PBEsol gives trirutile-type magnesium tantalate an a of 4.728 Å and a c of 9.181 Å. Experiment gives MgTa2O6 (P42/mnm) a = 4.719, c = 9.2 Å (diffraction).
PBEsol predicts that Na5Cl4Br (R-3m) has an a of 4.013 Å, a c of 49.17 Å, a theoretical density of 2.445 g/cc, an average nearest-neighbor distance ⟨dNN⟩ of 2.828 Å and a shortest nearest-neighbor distance of 2.818 Å.
PBE gives BaAlSiH (P3m1) (with +0.5% equibiaxial strain parallel to (0001) in the ordered crystal's frame) an a of 4.350 Å and a c of 5.210 Å. As measured, unstrained BaAlSiH (P3m1) has a = 4.309 Å (powder).
PBE gives substitutional Cl on the S site in a sheet of tungsten disulfide (WS2) (1 of 24 replaced) an a of 3.194 Å, a geometric thickness (center to center of the outermost atoms) of 3.233 Å, an avg. dopant–NN distance (3 neighbors) of 2.521 Å and a relative variation of the area per atom of 0.496 %.